First-principles data

According to r²SCAN+rVV10, MnTe (manganese(II) telluride) (P4222) has a largest local moment of 4.23 Bohr magnetons, a magnetisation μ0M of 0.00 T and an energy advantage of parallel spin alignment over the best alternative arrangement of -293 meV per magnetic atom. Measurements on MnTe (P63/mmc) find an ordered moment of 4.62 μB (for Mn, at 2 K, by neutron diffraction, on a single crystal).

At the r²SCAN+U level, CsMnVO4 (cesium manganese vanadium oxide) (I-4) shows a largest local moment of 3.98 Bohr magnetons, a magnetisation μ0M of 0.00 T and an energy advantage of parallel spin alignment over the best alternative arrangement of -5.5 meV per magnetic atom.

According to DFT (PBE), CaMnSi (calcium manganese silicide) (P4/nmm) has a largest local moment of 2.92 Bohr magnetons, a magnetisation μ0M of 0.00 T, an absolute value of the spin polarization at EF of 0.0 % and an energy advantage of parallel spin alignment over the best alternative arrangement of -50 meV per magnetic atom. When it is measured, the ordered moment is 2.84 μB (powder, for Mn, neutron diffraction).

According to r2SCAN meta-GGA, Co2InSe2 (I4/mmm) has a largest local moment of 2.14 Bohr magnetons, a magnetisation μ0M of 0.00 T, an absolute value of the spin polarization at EF of 0.0 % and an energy advantage of parallel spin alignment over the best alternative arrangement of -6 meV per magnetic atom.

At the r2SCAN meta-GGA level, intermetallic CaGdAu2 (Fm-3m) shows a largest local moment of 7.14 Bohr magnetons, a magnetisation μ0M of 0.00 T, an absolute value of the spin polarization at EF of 0.0 % and an energy advantage of parallel spin alignment over the best alternative arrangement of -12 meV per magnetic atom.

According to r²SCAN+U, BaMo2O4 (P21/m) has a largest local moment of 1.72 Bohr magnetons and a magnetisation μ0M of 0.00 T.

At the r2SCAN meta-GGA level, Ba2Cu2MnO2Se2 (I4/mmm) shows a largest local moment of 3.99 Bohr magnetons, a magnetisation μ0M of 0.00 T and an energy advantage of parallel spin alignment over the best alternative arrangement of -54 meV per magnetic atom.

According to r2SCAN meta-GGA, Li3CuF6 (lithium copper fluoride) (R-3) has a largest local moment of 1.22 Bohr magnetons, a magnetisation μ0M of 0.00 T and an energy advantage of parallel spin alignment over the best alternative arrangement of -1 meV per magnetic atom.

According to r²SCAN+U, RbCuCoF7 (rubidium copper cobalt fluoride) (P-1) has a largest local moment of 3.04 Bohr magnetons and a magnetisation μ0M of 0.17 T.

At the r2SCAN meta-GGA level, intermetallic LaYFe4 (F-43m) shows a largest local moment of 2.63 Bohr magnetons, a magnetisation μ0M of 0.91 T and an absolute value of the spin polarization at EF of 78 %.

At the r2SCAN meta-GGA level, CrSSe (C2/m) shows a largest local moment of 2.79 Bohr magnetons, a magnetisation μ0M of 0.00 T and an energy advantage of parallel spin alignment over the best alternative arrangement of -14 meV per magnetic atom.

According to r2SCAN meta-GGA, ZnMn2Se4 (zinc manganese selenide) (I-4) has a largest local moment of 3.92 Bohr magnetons, a magnetisation μ0M of 0.54 T, an absolute value of the spin polarization at EF of 100 % and an energy advantage of parallel spin alignment over the best alternative arrangement of 96 meV per magnetic atom.